DFT results

[PBEsol] monoclinic HgSSe3Zn3 (010) surface in Cm, t_film = 4.0 Å: ionization energy = 5.73 eV
[PBEsol] hexagonal P4Ru6Sc in P-6m2, neutral Ru vacancy (V(Ru)) (4-fold site), vs. pure elements, 33 atoms/cell: formation energy = 1.48 eV
[HSE06] hexagonal BaCa3Pd (10-10) surface in P6_3/mmc, t_film = 21.1 Å: work function = 2.51 eV
[PBEsol] tetragonal Cl4Cs2I2Tc in I4/mmm, neutral Cs vacancy (V(Cs)), 36 atoms per supercell: density of states within about 0.4 eV of the Fermi level = 0.827 states/eV per atom
[PBEsol] trigonal Ge2LaMgPd2 (10-10) surface in P-3m1, t_film = 7.5 Å: density of states within about 0.2 eV of the Fermi level = 0.603 states/eV per atom
[r2SCAN] monoclinic AgRhTe4 in P2/m, Cd substituting for Ag (Cd(Ag)), substitution level 1/4: lattice constant a = 5.307 Å, lattice constant b = 4.081 Å, lattice constant c = 7.576 Å, mean distance from the doped site to its 6 nearest neighbours = 3.006 Å, change in volume per atom = 0.746 %
[r2SCAN] orthorhombic AlGa5Hf2 in Cmmm: density = 9.100 g/cm³, mean distance to the nearest neighbour = 2.729 Å, lattice constant a = 5.491 Å, lattice constant b = 8.894 Å, lattice constant c = 5.475 Å, mean distance from Ga to its 12 nearest neighbours = 2.881 Å
[r2SCAN] cubic GeW3 in Pm-3n, neutral Ge on the W site (Ge(W)), 32 atoms per supercell: mean outward shift of the defect site's first shell of neighbours = 0.016 Å, largest shift of a host atom = 0.065 Å
[r2SCAN] monoclinic GaLa2NiO6 in C2/m, neutral O vacancy (V(O)) (site 1 of 2), 40 atoms per supercell (remark: doubtful: the cell isn't fully relaxed): net spin moment of the cell = 6 μB, largest spin moment on one atom = 1.568 μB
[r2SCAN] GeS4Se4Sn3, As substituting for S (As(S)) (site 3 of 4) in a sheet, substitution level 1/12: theoretical widest gap near the Fermi level = 0.760 eV, theoretical gap between filled and empty levels = 0.000 eV
[HISS] tetragonal Br2Cl4PtTl2 (101) surface in I4/mmm, t_film = 11.4 Å: electron affinity = 4.65 eV
[r2SCAN] monoclinic Al2In2PSb3 in Cm: hole mass (harmonic mean over directions) = 0.157 m_e
[r2SCAN+SOC] tetragonal RuTaTiW in P4mm, neutral Ti vacancy (V(Ti)), 32 atoms per supercell: density of states within about 0.4 eV of the Fermi level = 0.632 states/eV per atom
[SCAN+rVV10] trigonal C7Mo3Nb2W2 in P3m1: density of states within about 0.4 eV of the Fermi level = 0.352 states/eV per atom
[MS-PBEl] orthorhombic AgAl8Y2 in Cmmm, Zn substituting for Al (Zn(Al)) (site 2 of 3), substitution level 1/24 (remark: doubtful: it includes the strain energy of another functional's geometry): substitution energy = -0.02 eV
[PBEsol] tetragonal Au2SnSr3 (110) surface in P4/mmm, t_film = 5.4 Å: work function = 2.45 eV
[HSE06] hexagonal Pb3TeZr5 in P6_3/mcm, Hf substituting for Zr (Hf(Zr)) (8-fold site), substitution level 1/20: density of states within about 0.4 eV of the Fermi level = 0.358 states/eV per atom
[r2SCAN+SOC] hexagonal AlB8Nb2Ta in P6/mmm, C substituting for B (C(B)) (site 2 of 2), substitution level 1/32: substitution energy = 1.93 eV
[r2SCAN-L] tetragonal Ge7Ir5 in I4mm, Ru substituting for Ir (Ru(Ir)) (5-fold site), substitution level 1/15: density of states within about 0.4 eV of the Fermi level = 0.407 states/eV per atom
[r2SCAN] monoclinic AlGa3N3P in Pm, neutral N self-interstitial (N(i)), vs. pure elements, 32 atoms/cell: formation energy = 2.60 eV
[PBEsol] tetragonal Ge2NpRh2 in I4/mmm: lattice constant a = 4.048 Å, lattice constant c = 10.43 Å
[HSE06] hexagonal zirconium(II) oxide, Ga substituting for Zr (Ga(Zr)) (6-fold site), substitution level 1/18: substitution energy = 3.97 eV
[r2SCAN+SOC] hexagonal In3Mg2Ni3 in P6_3/mcm: density of states within about 0.4 eV of the Fermi level = 0.365 states/eV per atom
[rVV10] AgSe2NbO7 in Cmcm, Te substituting for Se, 1 in 8: substitution energy = -0.85 eV
[mTASK] hexagonal WO3 in P6/mmm, Mn substituting for W, 1 in 6: theoretical widest gap near the Fermi level = 0.780 eV, theoretical gap between filled and empty levels = 0.021 eV; vs lab value: WO3 (P6/mmm): band gap 2.81 eV (nanostructure, UV-vis diffuse reflectance)
[PBEsol] Ge3Zr, (001) thin film, approximately 10 Å thick, with Sc on the outermost Zr sites: work function = 4.32 eV
[r2SCAN] fergusonite lanthanum orthoniobate in C2/c, Ta substituting for La (Ta(La)), substitution level 1/4: theoretical widest gap near the Fermi level = 2.937 eV, theoretical gap between filled and empty levels = 0.223 eV; vs lab value: undoped LaNbO4 (monoclinic fergusonite, C2/c): band gap 4.35 eV (powder, UV-vis diffuse reflectance)
[PET-MAD-S 1.6 (machine-learned potential)] orthorhombic Pb4S3Se2Sn in Imm2, neutral Pb on the Se site (Pb(Se)) (next to 6 Pb), vs. pure elements, 30 atoms/cell: formation energy = 2.94 eV
[HSE06] tetragonal C5Si3Ti2 in I-4m2: theoretical widest gap near the Fermi level = 1.073 eV, theoretical gap between filled and empty levels = 1.073 eV
[r2SCAN] GeSnTe3, In substituting for Ge (In(Ge)) in a sheet, substitution level 1/6 (remark: doubtful: the average over energy may be far from the value at the Fermi level itself, and can even change the other way): density of states within about 0.4 eV of the Fermi level = 0.377 states/eV per atom
[r2SCAN+D3(BJ)-ATM] monoclinic Al2Ga3In3N8 in Pm, neutral N vacancy (V(N)) (site 8 of 8), vs. pure elements, 32 atoms/cell (remark: doubtful: it includes the strain energy of another functional's geometry): formation energy = 3.40 eV
[HSE06] monoclinic Ba4Bi2O in P2_1/m: theoretical widest gap near the Fermi level = 0.949 eV, theoretical gap between filled and empty levels = 0.949 eV